## Al6SSe5 (space group Cm)
PET-OMat-S+D3(BJ) (machine-learned potential) results
lowest Γ-point phonon frequency excluding acoustic modes (imaginary reported as negative): 43.28 cm⁻¹

## PdNi7Si8 (space group Cm)
MACE-MPA-0 (machine-learned potential) results
lowest Γ-point phonon frequency excluding acoustic modes (imaginary reported as negative): 91.07 cm⁻¹

## MoRu2Ti (space group P4/mmm)
PET-MAD-S 1.6 (machine-learned potential) results
lowest Γ-point phonon frequency excluding acoustic modes (imaginary reported as negative): 113.8 cm⁻¹

## CuPt-ordered AsGa2P (space group R3m), +1.6% [0001] uniaxial strain
DFT (PBE) results
lowest Γ-point phonon frequency excluding acoustic modes (imaginary reported as negative): 70.97 cm⁻¹

## cubic BaZrO3 (space group Pm-3m), started as Amm2
DFT (r2SCAN) results
lowest Γ-point phonon frequency excluding acoustic modes (imaginary reported as negative): 104.8 cm⁻¹
average electronic part of the relative permittivity: 4.482
mean long-wavelength refractive index: 2.117
double refraction (ne − no): 0.000
measured: electronic permittivity = 4

## Cl2KPPb2 (space group P-6m2), at 8 GPa
PET-MAD-S 1.6 (machine-learned potential) results
lowest Γ-point phonon frequency excluding acoustic modes (imaginary reported as negative): 55.40 cm⁻¹

## LaN4TaZn2 (space group I-4m2)
PET-OMat-S (machine-learned potential) results
lowest Γ-point phonon frequency excluding acoustic modes (imaginary reported as negative): -202.4 cm⁻¹

## Ag3Ti (space group Pm-3m)
MACE-MPA-0 (machine-learned potential) results
lowest Γ-point phonon frequency excluding acoustic modes (imaginary reported as negative): 86.85 cm⁻¹

## Nb2C (space group P-3m1)
DFT (PBEsol) results
lowest Γ-point phonon frequency excluding acoustic modes (imaginary reported as negative): 155.1 cm⁻¹

## Ga2AlNAs2 (space group P3m1)
DFT (PBEsol) results
lowest Γ-point phonon frequency excluding acoustic modes (imaginary reported as negative): 53.87 cm⁻¹

## BiSbSe3 (space group R3m)
r2SCAN+D4 results
lowest Γ-point phonon frequency excluding acoustic modes (imaginary reported as negative): 44.18 cm⁻¹

## Lu2AgTl (space group Fm-3m)
rev-vdW-DF2 results
remark: doubtful: the pseudopotential, basis or grid may have caused an error
lowest Γ-point phonon frequency excluding acoustic modes (imaginary reported as negative): 64.12 cm⁻¹

## hcp Rh (space group P63/mmc), at 3 GPa
PET-OMat-S (machine-learned potential) results
lowest Γ-point phonon frequency excluding acoustic modes (imaginary reported as negative): 133.0 cm⁻¹

## O6Pb2SnTi (space group P4mm)
SevenNet-l3i5 (machine-learned potential) results
lowest Γ-point phonon frequency excluding acoustic modes (imaginary reported as negative): 18.25 cm⁻¹

## Al4SSe2Te (space group P3m1)
PBE+D3(BJ) results
lowest Γ-point phonon frequency excluding acoustic modes (imaginary reported as negative): 23.04 cm⁻¹

## wurtzite gallium(III) arsenide, -1.6% [1-100] uniaxial strain
Tersoff (force field) results
lowest Γ-point phonon frequency excluding acoustic modes (imaginary reported as negative): 93.38 cm⁻¹

## IrNiGe2 (space group Pmn21)
PET-OMat-S (machine-learned potential) results
lowest Γ-point phonon frequency excluding acoustic modes (imaginary reported as negative): 70.41 cm⁻¹

## 4H-silicon carbide (space group P6_3mc), +1% [0001] uniaxial strain
DFT (PBE) results
lowest Γ-point phonon frequency excluding acoustic modes (imaginary reported as negative): 190.3 cm⁻¹
average electronic part of the relative permittivity: 7.153
mean long-wavelength refractive index: 2.675
double refraction (ne − no): 0.071
measured: SiC (4-layer polytype, P63mc): size of the birefringence = 0.0543 (doped, at 584 nm, interference fringes in a prism); unstrained SiC (4H, P63mc): electronic permittivity = 6.78 (along c), refractive index = 2.712

## molybdenum ditelluride, free-standing 2D crystal, -0.8% in-plane uniaxial strain perpendicular to the shortest lattice vector
DFT (LDA) results
lowest Γ-point phonon frequency excluding acoustic modes (imaginary reported as negative): 120.0 cm⁻¹

## Cd2SSe (space group P3m1), at 0.5 GPa
PBE+D4 results
lowest Γ-point phonon frequency excluding acoustic modes (imaginary reported as negative): 29.41 cm⁻¹

## CuAu-ordered GaInSb2 (space group P-4m2), [110], [001] shear strain component = +1.8%
CHGNet 0.3.0 (machine-learned potential) results
lowest Γ-point phonon frequency excluding acoustic modes (imaginary reported as negative): 32.08 cm⁻¹

## GaN4Sc3 (space group Cmmm)
PET-MAD-S 1.6+D3(BJ) (machine-learned potential) results
lowest Γ-point phonon frequency excluding acoustic modes (imaginary reported as negative): 84.45 cm⁻¹

## ZnSO4 (space group F-43m), at 1.5 GPa
PET-OMat-S (machine-learned potential) results
lowest Γ-point phonon frequency excluding acoustic modes (imaginary reported as negative): -139.8 cm⁻¹

## MgSnPbBr6 (space group P312), at 8 GPa
DFT (PBEsol) results
lowest Γ-point phonon frequency excluding acoustic modes (imaginary reported as negative): -28.40 cm⁻¹
average electronic part of the relative permittivity: 6.167
mean long-wavelength refractive index: 2.483